Crystal; Space group; Case; Theory; Remark; Result; expt.
α-GeTe; -; -; PBEsol, Reuss's bound at 300 K; -; bulk modulus in the Reuss approximation at 300 K calculated with the PBEsol functional 40.3 GPa; bulk modulus 49.9 GPa
Fe2AlB2; Cmmm; -; DFT (r2SCAN); -; magnetic moment per atom 0.60 μB/atom; saturation moment per atom 0.48 μB (2 K, saturation magnetisation)
In2BiP; I-42d; -; hybrid DFT (HSE06); -; magnetic moment per atom 0.00 μB/atom; -
LiScSeS; P3m1; -; DFT (r2SCAN); -; compression modulus 51 GPa; -
Cu2In2Te3S; C2; -; hybrid DFT (HSE06); -; calculated band gap 1.02 eV; -
Ti4GeSi7; I212121; -; DFT (r2SCAN); -; cell volume per atom 14.2 Å^3/atom; -
Bi6NbO12; R-3; -; DFT (r2SCAN); -; "imaginary part of the interband dielectric function averaged over 800–2500 nm 1.9; average 700–1350 nm optical absorption per particle volume for a small spherical nanoparticle in water 3.7 μm² per μm³; average 400–700 nm optical absorption per particle volume for a small spherical nanoparticle in water 1.5 μm² per μm³"; -
Fe6Ga2Al (10-1) surface; C2/m; -; DFT (r2SCAN); -; surface energy σ 1.87 J m-2; -
LaY2Ge4; Immm; -; phonons alone in r2SCAN, at 300 K; -; "electron mean free path λ at 300 K (r2SCAN, with any SOC correction) 5.6 nm; ρ_ph(300 K) 55.61 uOhm cm"; -
Cr2TeO6; P42/mnm; (210) surface; r2SCAN+U; may be polar; surface energy σ 1.62 J m-2; -
Ni2FeSbO6; R3; (11-23) surface; DFT (r2SCAN); may be polar; surface energy σ 1.24 J m-2; -
Zn3CoFe8O16; P-4m2; -; Boltzmann equation in r2SCAN+U; without scattering by spins; "κ_L,max/κ_L,min at 300 K from the r²SCAN+U phonon BTE 1.00; smallest principal value of the lattice thermal conductivity tensor at 300 K from the Boltzmann transport equation with r²SCAN+U 19.70 W/(m K); directionally averaged κ_L at 300 K (BTE, r2SCAN+U) 19.75 W/(m K)"; -